Al6 Pd2 Pt1(101) [Immm, No. 71], sites: 2
functional: RPA, on RPBE's structures
ΔE_ads of CO at the RPA level: -0.28 eV

In1 Mo3 O6 [P-1, No. 2]
functional: r2SCAN
formation energy per atom: -1.8 eV per atom

Ir3 Nb3 Os2(100) [P4_2/n, No. 86]
functional: r2SCAN
γ_surf: 2.9 J/m²

Cu1 O3 Ta1 [Pnma, No. 62]
functional: HSE06
calculated smallest direct band-gap energy Eg,dir: 2.20 eV
experiment: Cu1 O3 Ta1 (R-3c): band gap = 2.23 eV (powder, diffuse reflectance)

Co2NiPt4Cu2 [P-3m1]
functional: r2SCAN
K0: 217 GPa

Ba1 Nb2 O6 [P-3, No. 147]
functional: HSE06
magnetization M: 0.0 Bohr magnetons per atom

Mn2 Nb1 Si2 Ti1 [Pmn2_1, No. 31]
functional: r2SCAN
D_calc: 6.04 g/cm^3
E_compound − E_competing phases: 14 meV/atom
cohesion energy: 5.11 eV per atom
Fermi-level density of states: 0.52 per eV per atom

Ba2 F3 Lu1 O2 S4 Si2 [P4/mmm, No. 123]
functional: r2SCAN+U, at the ground state's structure
estimated energy separation from the Ce³⁺ 5d state to the conduction band minimum: 0.96 eV

Co1 Ni3 Pt2 [Pm, No. 6]
functional: r2SCAN
modulus of rigidity (G): 97 GPa
Young's modulus: 252 GPa

MnFe4Ga [P-1], (1-11) surface
functional: r2SCAN
E_vac − EF: 4.1 eV

S7 Ti3 [P-3, No. 147]
functional: r2SCAN+rVV10
atomic volume: 20 Å^3/atom

NaGaSe2 [I-42d], (110) surface
functional: r2SCAN
ionization potential (IP): 5.7 eV

ordered In0.5Al0.5F3 [Fm-3m, No. 225]
functional: the RPA on the rivals' mixture (on r2SCAN's orbitals)
energy above the mixture of competing phases (RPA): 8 meV/atom

ZrPtGe [P-6m2], (10-11) surface
functional: r2SCAN
γ_surf: 1.1 J/m²

Li2 Sn2 Sr2 Te5 [P-3m1, No. 164]
functional: r2SCAN+rVV10
magnetization M: 0.0 Bohr magnetons per atom

B2 Mn1 Sc1 [Pnma, No. 62]
functional: r2SCAN
D_calc: 4.71 g/cm^3
E_compound − E_competing phases: 62 meV/atom
cohesion energy: 5.52 eV per atom
Fermi-level density of states: 0.31 per eV per atom